[optB88-vdW] AlTi5 (P-6m2), at 10 GPa: computed band gap = 0.00 eV
[MACE-MPA-0 (machine-learned potential)] SrSbO2Cl (Cmcm): bulk modulus = 46 GPa
[GGA-PBEsol] RbKLiP (P63mc, #186): lowest optical phonon at the zone centre (negative if imaginary) = 16.22 cm⁻¹
[MN12-SX] chalcopyrite AgAlTe2: computed band gap = 2.13 eV [lab value: band gap = 2.35 eV]
[GGA-PBEsol] NbGa3 (I4/mmm, #139), uniaxial [001] strain of +0.8%: lowest optical phonon at the zone centre (negative if imaginary) = 84.90 cm⁻¹, resistivity from phonons at 300 K (in the basal plane) = 24.89 μΩ cm, resistivity from phonons at 300 K (along c) = 24.17 μΩ cm, electron-phonon coupling constant λ = 0.127, electrons' mean free path at 300 K = 24.82 nm
[LDA] Cr2AlB (P63/mmc): volume = 10.9 Å³/atom
[r²SCAN] MgZn3S2Te2 (Amm2, #38): formation energy = -0.85 eV/atom
[MS1] CsIBr2 (R-3m): volume = 43.6 Å³/atom
[r²SCAN] Pd4Ni (Immm, #71), with the lattice vectors of Rh4Ni: computed band gap = 0.00 eV
[rSCAN] VPd2Pt (P4/mmm, #123): density of states within about 0.2 eV of the Fermi level = 0.894 states/eV per atom, mean Fermi velocity = 2.837 10⁵ m/s, spin polarisation near the Fermi level = 68.43 %, largest spin moment on one atom = 1.649 μB
[r²SCAN] TiVAl6 (P4/mmm, #123): volume = 15.0 Å³/atom
[GGA-PBEsol] LaCuAl6 (P4/mmm, #123): resistivity at 300 K = 23.2 μΩ cm
[r²SCAN] CsBrF2 (Pnnm, #58), at 6 GPa: lattice constant a = 4.445 Å, lattice constant b = 7.051 Å, lattice constant c = 5.268 Å, density = 5.045 g/cm³, mean distance to the nearest neighbour = 2.175 Å, shortest distance from F to its first shell of neighbours = 1.962 Å
[SCAN+rVV10] RbY2TlTe4 (P-6m2, #187): computed smallest direct gap = 2.267 eV
[PET-OMAD-S (machine-learned potential)] YGaSi2O7 (C2, #5): volume = 11.4 Å³/atom
[r²SCAN] VW7 (P4/mmm): density = 17.83 g/cm³, mean distance to the nearest neighbour = 2.720 Å, lattice constant a = 4.447 Å, lattice constant c = 6.299 Å, mean distance from the V site to its 8 nearest neighbours = 2.715 Å